First-principles data

## RuSi (P63/mmc)
rSCAN results
computed bandgap: 0.00 eV
lab value: RuSi (P213): band gap 0.26 eV (electrical transport)

## BaNiO5Yb2 (Immm, no. 71), +1.5% uniaxial strain along [001], other dimensions held
PBEsol results
remark: doubtful
elastic strain energy: 2.237 meV atom⁻¹
stress along the uniaxial loading direction (positive for tension): 3.830 GPa

## C8H18N2O4 (C2/m, no. 12)
r2SCAN+D3(BJ)-ATM results
remark: doubtful
harmonic mean of the directional hole effective masses: 3.848 m_e

## CrMnMo2 (Fm-3m, no. 225)
RPA@PBEsol results
remark: doubtful: it includes the strain energy of another functional's geometry
E_form: 0.11 eV/atom